formula & space group & case & method & V/N [A^3/atom] & observed \\
\hline
zinc-blende AlAs & - & biaxially strained by -2% in the (111) plane & PET-MAD-S 1.6+D3(BJ) (machine-learned potential) & 21.9 & unstrained AlAs (F-43m): volume = 22.67 Å³/atom (diffraction) \\
ZnO & F-43m & under an applied pressure of 6 GPa & DFT-PBE & 11.9 & ZnO (P63mc) at ambient pressure: volume = 11.90 Å³/atom (293 K, diffraction) \\
Mg2Si & Fm-3m & +2.4% uniaxial strain along [111] & PET-OMat-S (machine-learned potential) & 21.8 & unstrained Mg2Si (Fm-3m): volume = 21.22 Å³/atom (diffraction) \\
GaBAs2 & P-4m2 & - & MACE-MPA-0 (machine-learned potential) & 18.5 & - \\
YTiSn & P4/nmm & - & DFT-PBEsol & 23.3 & - \\
RuVN2 & P-6m2 & - & DFT-r2SCAN & 9.2 & - \\
B1 PbS & - & biaxially strained by +3% in the (001) plane & DFT-PBEsol & 27.1 & unstrained PbS (Fm-3m): volume = 26.15 Å³/atom (diffraction) \\
wurtzite InN & P63mc & at 6 GPa & PET-OMAD-S (machine-learned potential) & 14.9 & InN (P63mc) at ambient pressure: volume = 15.39 Å³/atom (diffraction) \\
CsAu & Pm-3m & -2.4% biaxial strain in the (110) plane & RPBE+D3 & 44.8 & unstrained CsAu (Pm-3m): volume = 38.60 Å³/atom (293 K, diffraction) \\
MoAg & P4/nmm & - & DFT-PBEsol & 16.2 & - \\
CaC2-type YC2 & - & - & DFT-PBEsol & 13.5 & volume = 13.95 Å³/atom (diffraction) \\
Be & P63/mmc & ε_[0001] = +2.4%, uniaxial & MACE-MPA-0 (machine-learned potential) & 7.9 & unstrained Be (P63/mmc): volume = 8.11 Å³/atom (diffraction) \\
B2 NiAl & Pm-3m & - & DFT-PBE & 12.1 & volume = 11.96 Å³/atom (diffraction) \\
Ga2BAs2Sb & I-4m2 & - & DFT-r2SCAN & 21.4 & - \\
BAlP2 & P3m1 & - & DFT-PBEsol & 15.8 & - \\
SrCaW2O8 & I-4 & - & DFT-PBE & 14.4 & - \\